Compound  Space group  Case  Theory  Remark  Result  lab value
Br6MgV  No. 148  +1.5% biaxial strain in the (0001) plane  HSEsol  doubtful: the run may have ended in a false, metastable or unconverged electronic or spin state  maximum local spin moment 1.660 μB  -
C6H14Cl2N2O2Zn  No. 2  at 3 GPa  r2SCAN+D3(BJ)  -  electron effective mass m* 3.79 mₑ  -
CoIr3  No. 221  +1.2% biaxial strain in the (001) plane  r2SCAN+rVV10  -  density of states within about 0.2 eV of the Fermi energy 1.397 states/eV per atom; ⟨vF⟩ 4.050 10⁵ m/s; elastic strain energy 6.919 meV/atom; half-trace of the in-plane stress tensor (compression negative) 6.883 GPa  -
Pd  Fm-3m  -  MACE-MPA-0 (machine-learned potential)  -  isotropic aggregate VP 4.215 km/s; isotropic aggregate VS 2.016 km/s; Debye temperature from elastic constants 270.6 K  longitudinal speed of sound = 4.57 km/s (ultrasonic), transverse speed of sound = 1.958 km/s (298 K, quasi-isotropic), Debye temperature = 274 K (compiled low-temperature limit)